Formula; Space group; Case; experiment; Theory; Remark; Work function [eV]
InPN₂; P3m1; freestanding sheet, 3 layers; -; PBE+D3(BJ); doubtful; 4.14
Mo; Im-3m; (110) surface, 6.6 Å film; work function = 4.95 eV ((110) face); DFT (PBE); -; 4.40
IrNiGe2; Pmn21; (100) surface, 3.6 Å film; -; DFT (PBE); -; 4.62
Ga3PAsSb; Imm2; (010) surface, 6.1 Å film; -; DFT (PBEsol); -; 4.79
Ti; Fm-3m; (111) surface, 9.5 Å film; Ti (hcp, P63/mmc): work function = 4.33 eV; DFT (PBE); -; 4.51
calcium digermanide (CaGe₂); P3̄m1; (112̄0) slab, 6.1 Å film; -; rev-vdW-DF2; -; 4.22
ZnMg (100) surface; Pmmn; 4.7 Å film; -; DFT (PBEsol); -; 3.00
elemental iron (Fe); -; (111) thin film, about 12 Å thick, with V for the outermost Fe; -; DFT (PBEsol); doubtful; 3.80
Bi₂Sb₂Se₃Te₃; -; neutral missing Sb atom (next to 1 Se and 5 Te) in a sheet, 20-atom cell; -; revTPSS; doubtful; 5.69
Mo₅Ta (010) surface; Cmmm; 6.7 Å film; -; DFT (PBE); -; 4.65
rock-salt zirconium(III) nitride (110) surface; -; 11.4 Å film; ZrN (Fm-3m): work function = 3.9 eV; rev-vdW-DF2; -; 3.12
fcc cobalt metal (111) surface; -; 12.2 Å film; Co (fcc, Fm-3m): work function = 5 eV; revPBE; -; 4.89